formula  symmetry  system  method  volume per atom [Å³ per atom]  measured
ε-W2C  -  +2% biaxial strain in the (11-20) plane  AM05  12.5  -
Sn8Si7C  R3m, no. 160  at 1 GPa  r2SCAN  25.4  -
Ta2Ir5RuSi4  I4/mmm, no. 139  -  r2SCAN+SOC  13.8  -
CoIrGeSi3  R3m  -  r2SCAN-L  14.6  -
Tl2CuMnCl6  C2/m, no. 12  spins parallel  PBEsol  22.2  -
ZrTe  P6_3mc, no. 186  -  vdW-DF-cx  27.9  ZrTe (P-6m2): volume = 23.68 Å³/atom (diffraction)
Hf2SnS5Se  P3m1, no. 156  -1.5% biaxial strain in the (0001) plane  HSE06+D3  22.9  -
W3TaB4  Amm2  +1% biaxial strain in the (100) plane  PET-MAD-S 1.6 (machine-learned potential)  10.7  -